CoFe2Si (Fm-3m): calculated and measured properties

Net moment: lab: 1.3 μB (saturation moment per atom, polycrystal, 1.8 K, SQUID saturation magnetization) | calculated: BEEF-vdW 1.215 μB/atom; PBEsol+SOC 1.062 μB/atom; DFT-LDA 0.983 μB/atom; GGA-PBEsol 1.063 μB/atom; HSE 1.753 μB/atom; OFR2 1.22 μB/atom; r²SCAN 1.627 μB/atom
Lattice constant a: lab: 5.64 Å (295 K, powder XRD with Si standard) | calculated: GGA-PBEsol 5.515 Å